Computed values

* ordered In0.5Ga0.5Se (P-6m2), constrained to the InGaS2 lattice: optB86b-vdW computed direct gap Eg,dir 0.927 eV
* ZrGeO4 (Cmmm): GW (G₀W₀@PBE) computed direct gap Eg,dir 2.761 eV
* Hf2ZrTiO8 (Cmm2), -3% uniaxial strain along [100], other dimensions held: HSE06 computed direct gap Eg,dir 4.264 eV
* ordered Hf0.5Ti0.5O2 (I41/a): HSE06 computed direct gap Eg,dir 5.100 eV
* In2GaAlN4 (Pm), +1% uniaxial strain along [001]: HSE06@PBE computed direct gap Eg,dir 1.698 eV
* GeC5Si2 (Cm): PBEsol computed direct gap Eg,dir 1.723 eV
* HgZnSe2 (P3m1), at 4.5 GPa: HSE06 computed direct gap Eg,dir 0.722 eV
* MgZn2O3 (Cmc21), ordering with Cmc21 symmetry, 56% of pairs unlike: PBE0@PBE computed direct gap Eg,dir 3.962 eV; vs observed: MgZn2O3 (alloy, P63mc): band gap = 3.99 eV (film, optical transmission)
* B3N2P (Cm), -1.2% uniaxial strain along [010]: LDA computed direct gap Eg,dir 1.493 eV
* Sr3HfTi2O9 (P4/mmm), at 4 GPa: r²SCAN computed direct gap Eg,dir 2.477 eV
* GaAlWO6 (P-421m), +0.5% biaxial strain in the (001) plane: PBE computed direct gap Eg,dir 1.392 eV
* SnCdO2 (P4mm), constrained to the SnZnO2 lattice: PBE+D3 computed direct gap Eg,dir 1.035 eV
* KAgBr2 (P-3m1), constrained to the KAgCl2 lattice: HSE06@PBE computed direct gap Eg,dir 3.986 eV
* SnPtSe4, atomically thin sheet: PBEsol computed direct gap Eg,dir 1.264 eV
* BaSnN2C2S2Cl2 (Pm), -0.8% biaxial strain in the (001) plane: HSE06@PBE (remark: doubtful: the step to a band edge, which was taken from another method's bands, may not hold here) computed direct gap Eg,dir 3.680 eV
* Sn3Se5S, atomically thin sheet, +2% in-plane biaxial strain: HSE06@PBE computed direct gap Eg,dir 1.909 eV
* K2PtH4 (I4/mmm): r2SCAN+rVV10 computed direct gap Eg,dir 3.002 eV
* Bi3PO7 (P-1): HSE06@PBE computed direct gap Eg,dir 3.486 eV
* rhombohedral perovskite AlBiO3: r2SCANh computed direct gap Eg,dir 4.072 eV
* Sc5In2N7 (C2/m): B3LYP computed direct gap Eg,dir 2.375 eV
* K2CuSbCl6 (Fm-3m): PBE computed direct gap Eg,dir 1.720 eV
* Y2InN3 (P-3m1), uniaxial strain ε = -2% along [0001]: PBE computed direct gap Eg,dir 1.027 eV
* Ba2BiTaS6 (Fm-3m): HSE06@PBE computed direct gap Eg,dir 2.083 eV
* RbZnCO3F (P-6m2), on the lattice of KZnCO3F: HSE06@PBE computed direct gap Eg,dir 3.117 eV